{"formula": "TiSn2S6", "sg": "P-31m", "xc": "rev-vdW-DF2", "volume [Å³/atom]": 22}
{"formula": "Al4As3Sb", "sg": "I-42m", "xc": "r2SCAN meta-GGA", "volume [Å³/atom]": 24}
{"formula": "AlB2P2Sb", "sg": "P3m1", "xc": "DFT (PBEsol)", "volume [Å³/atom]": 17}
{"formula": "Hg2CdMgSe4", "sg": "P3m1", "xc": "DFT (PBEsol)", "volume [Å³/atom]": 28}
{"formula": "WZr2S2Se4", "sg": "P3m1", "xc": "GFN1-xTB (tight binding)", "remark": "doubtful: it relaxed to a cell whose proportions differ from the given one's by over 8%", "volume [Å³/atom]": 22}
{"formula": "C2I4O2Pt2", "sg": "C2/c", "case": "ε_biax = -1.5% in the (001) plane", "xc": "rVV10", "volume [Å³/atom]": 28}
{"formula": "B13O2", "sg": "R-3m", "xc": "DFT (PBEsol)", "volume [Å³/atom]": 7}
{"formula": "Y2PdGe", "sg": "P21/m", "xc": "r2SCAN meta-GGA", "volume [Å³/atom]": 23}
{"formula": "NiTiSi3", "sg": "Cmmm", "xc": "DFT (PBEsol)", "volume [Å³/atom]": 14}
{"formula": "Pd2Ni7", "sg": "P-31m", "xc": "PET-OMat-S (machine-learned potential)", "volume [Å³/atom]": 12}
{"formula": "FeTiSb", "sg": "P63mc", "xc": "r2SCAN meta-GGA", "remark": "doubtful", "volume [Å³/atom]": 17}
{"formula": "Zn4SnSe5", "sg": "I4/mmm", "xc": "r2SCAN meta-GGA", "volume [Å³/atom]": 20}
{"formula": "GaZnCu2Te4", "sg": "I-4", "case": "under uniaxial strain of -1% in the [100] direction", "xc": "SevenNet-l3i5 (machine-learned potential)", "volume [Å³/atom]": 28}
{"formula": "PdSe2", "sg": "Pa-3", "case": "under uniaxial strain of -1% in the [010] direction", "measured": "unstrained PdSe2 (Pbca): volume 21.20 Å³/atom (diffraction)", "xc": "LDA+SOC", "volume [Å³/atom]": 19}
{"formula": "Al3PtIr2", "sg": "P4/mmm", "xc": "HSE06 hybrid DFT", "volume [Å³/atom]": 14}
{"formula": "Co3RbO6", "sg": "C2/m", "case": "ε_biax = -1% in the (010) plane", "xc": "DFT (PBEsol)", "volume [Å³/atom]": 13}
{"formula": "SnWS2Se2", "sg": "R3m", "case": "at 4.5 GPa", "xc": "r2SCAN+D3(BJ)", "volume [Å³/atom]": 20}
{"formula": "PbTeO3", "sg": "P21/c", "measured": "PbTeO3 (C2/c): volume 17.79 Å³/atom (diffraction)", "xc": "MACE-MPA-0 (machine-learned potential)", "volume [Å³/atom]": 19}
{"formula": "GaNbZr", "sg": "I4/mmm", "case": "under uniaxial strain of +1% in the [110] direction", "xc": "r2SCAN meta-GGA", "volume [Å³/atom]": 19}
{"formula": "CsSiH", "sg": "P21/m", "xc": "PET-MAD-S 1.6 (machine-learned potential)", "volume [Å³/atom]": 27}
{"formula": "Zn3GeO", "sg": "Pm-3m", "xc": "DFT (PBEsol)", "volume [Å³/atom]": 14}
{"formula": "Cd3In", "sg": "Pm-3m", "case": "+2.4% biaxial strain in the (001) plane", "xc": "SevenNet-l3i5 (machine-learned potential)", "volume [Å³/atom]": 24}
{"formula": "V2WO6", "sg": "C2", "case": "ferromagnetically ordered", "measured": "V2WO6 (P42/mnm): volume 10.55 Å³/atom (diffraction)", "xc": "DFT (PBEsol)", "volume [Å³/atom]": 20}
{"formula": "Hf2OCl5", "sg": "I4/mmm", "case": "ε_biax = -1% in the (001) plane", "xc": "DFT (PBEsol)", "volume [Å³/atom]": 26}